r2SCAN run on rhombohedral Al3 As1 Ga2 N4 (R3m) finished: lowest optical phonon at the zone centre (negative if imaginary) = 39.44 cm⁻¹
PBEsol run on cubic Mg4 Sc1 Sr1 (F-43m), +2.4% [110] uniaxial strain, lateral dimensions fixed finished: lowest optical phonon at the zone centre (negative if imaginary) = 100.9 cm⁻¹
HISS run on tetragonal Au1 Ga2 La3 (P4/mmm) finished: computed band gap = 0.00 eV
LDA run on trigonal Cu2 Sb2 Th1 (P-3m1) finished: density of states within about 0.2 eV of the Fermi level = 0.165 states/eV per atom, shear modulus (Hill average) = 19.29 GPa, Young's modulus (Hill average) = 54.14 GPa, elastic constant C11 = 181.2 GPa, elastic constant C12 = 70.04 GPa, elastic constant C13 = 51.88 GPa
vdW-DF3-opt1 run on cristobalite-type boron orthophosphate, external pressure of 12 GPa finished: volume = 8.9 Å³ per atom [experimental value: BPO4 (I-4) at ambient pressure: volume = 10.38 Å³/atom (diffraction)]
PBEsol run on trigonal C1 Ga1 Hf1 Nb1 (P-3m1) finished: energy of formation = -0.71 eV per atom
MACE-MPA-0 (machine-learned potential) run on cubic Fe1 Ru1 Sn1 Zr1 (F-43m), uniaxial strain ε = +2.4% along [110] finished: energy relative to the unstrained cell = 6.498 meV/atom, uniaxial stress, positive in tension = 5.331 GPa
HSE06 run on tetragonal Cr1 Nb8 (I4/mmm) finished: density of states within about 0.2 eV of the Fermi level = 1.078 states/eV per atom
LDA run on orthorhombic Hg2 Mg1 S3 (Immm) finished: energy of formation = -0.58 eV per atom
rev-vdW-DF2 run on rocksalt calcia finished: computed smallest direct gap = 4.070 eV [experimental value: smallest direct gap = 6.88 eV (NaCl structure, 2 K, at X)]
PET-OMat-S (machine-learned potential) run on AgGaSn (Fmmm) finished: lowest optical phonon at the zone centre (negative if imaginary) = 24.72 cm⁻¹
r2SCAN run on monoclinic As1 P3 Sn4 Sr4 (Cm) (remark: doubtful) finished: density of states within about 0.4 eV of the Fermi level = 0.370 states/eV per atom
PET-OMat-S (machine-learned potential) run on YSc2Ni3 (P4/mmm) (remark: without LO-TO splitting) finished: top optical phonon = 247 cm⁻¹
MS2 run on ScPdAs (F-43m) finished: computed smallest direct gap = 0.566 eV
MACE-MPA-0 (machine-learned potential) run on TiMn2Ga (Fm-3m), -2.4% biaxial strain in the (001) plane (remark: without LO-TO splitting) finished: top optical phonon = 255 cm⁻¹
PBEsol run on monoclinic Be1 S2 Zn1 (Cm) finished: bulk modulus = 87 GPa
HSE06 run on orthorhombic Al3 Mo1 Ti2 (Cmmm) finished: lowest optical phonon at the zone centre (negative if imaginary) = 183.1 cm⁻¹
r2SCAN+rVV10 run on germanane (germanium monohydride) (P-3m1) finished: volume = 17.0 Å³ per atom
HSE06 run on monoclinic K1 Rb1 S5 (Cm), constrained to the RbKSe5 lattice finished: computed smallest direct gap = 2.263 eV
vdW-DF-cx run on TlVBr6 (C2/m) (remark: doubtful: it includes the strain energy of another functional's geometry) finished: energy of formation = -0.91 eV per atom
LDA run on triclinic Al2 Cd1 Cl8 Zn1 (P1) finished: energy of formation = -1.61 eV per atom
HSE06 run on CdGeN2 (I-42d) finished: energy of formation = 0.01 eV per atom
r2SCAN run on tetragonal Ag2 Mg1 Y1 (P4/mmm) finished: lattice constant a = 3.466 Å, lattice constant c = 7.021 Å, density = 6.476 g/cm³, mean distance to the nearest neighbour = 2.968 Å, mean distance from Ag to its 14 nearest neighbours = 3.216 Å
r2SCAN+rVV10 run on monoclinic Al1 Ge1 Te3 (C2/m) finished: energy of formation = -0.30 eV per atom
MS2 run on rhombohedral Ge1 Na1 Sb1 (R3m) finished: volume = 27.4 Å³ per atom
HSE06 run on tetragonal Co1 Sc2 (I4/mcm) finished: computed band gap = 0.00 eV
WC run on tetragonal In2 Pd1 Zn3 Zr2 (P-4m2), constrained to the Zr2PdCu3In2 lattice finished: density of states within about 0.2 eV of the Fermi level = 0.420 states/eV per atom
RPA@r2SCAN run on Ta2WRu (Fm-3m) finished: energy of formation = -0.30 eV per atom
HSE06 run on orthorhombic Fe1 S1 Se1 (Pmn21), +2.25% shear, axes [010] and [001] finished: computed band gap = 1.81 eV
HSE06 run on BeMn3Se4 (Cm) finished: volume = 23.5 Å³ per atom
r2SCAN+rVV10 run on tetragonal Cr3 Sb8 W1 (P422), -1.2% (110) biaxial strain finished: density of states within about 0.4 eV of the Fermi level = 0.502 states/eV per atom, spin polarisation near the Fermi level = 23.74 %, largest spin moment on one atom = 3.740 μB, energy relative to the unstrained cell = 3.034 meV/atom, mean in-plane stress, positive in tension = -1.938 GPa
SevenNet-0 (machine-learned potential) run on cubic Co1 Ga1 Pd1 Sc1 (F-43m) (remark: not the ground state) finished: volume = 15.0 Å³ per atom